DFT results

praseodymium orthochromite (R$\bar{3}$c, No. 167) was studied in r2SCAN, where its V/N equals 11.5 Å³ per atom. Experimentally, PrCrO3 (Pm-3m) has a volume of 11.77 Å³/atom (diffraction). Al$_{3}$ZnBa (I4mm, No. 107) was studied in MACE-MPA-0 (machine-learned potential) (remark: without LO-TO splitting), where its highest optical phonon frequency at Γ equals 272 cm-1. YTe$_{2}$ (P4/nmm, No. 129) was studied in PBEsol, where its V/N equals 28.0 Å³ per atom. Within r2SCAN, AgCd$_{5}$ (P$\bar{6}$m2, No. 187) (in the unit cell of Au$_{5}$Ag) is found to have an intrinsic resistivity at 300 K of 4.3 uOhm cm. Within HSE06, Zn$_{5}$Hg$_{3}$S$_{5}$Se$_{3}$ (P3m1, No. 156) is found to have a ΔH$_{f}$ of -0.65 eV/atom. Within r²SCAN+SOC, Ti2W (I4/mmm) (+3% biaxial strain in the (001) plane, other dimensions held) is found to have a density of states within about 0.2 eV of the Fermi energy of 1.654 states/eV per atom, an average Fermi velocity of 2.403 10⁵ m/s, a strain energy per atom of 30.74 meV atom⁻¹ and a mean in-plane normal stress in the tension-positive convention of 9.212 GPa. NiFe$_{5}$ (P4/mmm, No. 123) was studied in LDA (remark: not the ground state), where its net magnetization equals 2.06 μB per atom. rock-salt indium(II) selenide was studied in r2SCAN, where its density of states within about 0.2 eV of the Fermi energy equals 0.486 states/eV per atom and its average Fermi velocity equals 8.423 10⁵ m/s. Within BEEF-vdW, ZrSc$_{2}$N$_{3}$ (Immm, No. 71) is found to have a density of states within about 0.2 eV of the Fermi energy of 0.199 states/eV per atom. Ir$_{3}$CoNb$_{2}$ (C2/m, No. 12) was studied in PBEsol, where its V/N equals 14.8 Å³ per atom. Within LDA, monoclinic Ba2Sr2AsSbCl2 (P2/m, #10) (remark: doubtful: it includes the strain energy of another functional's geometry) is found to have a ΔH$_{f}$ of -1.68 eV/atom. Within PBEsol, V$_{5}$Ta (Cmmm, No. 65) is found to have a longitudinal wave speed c$_{L}$ in a polycrystal of 5.338 km/s, a transverse acoustic velocity v$_{T}$ in polycrystalline form of 2.138 km/s and an elastic-constant Debye temperature T$_{D}$ of 300.7 K.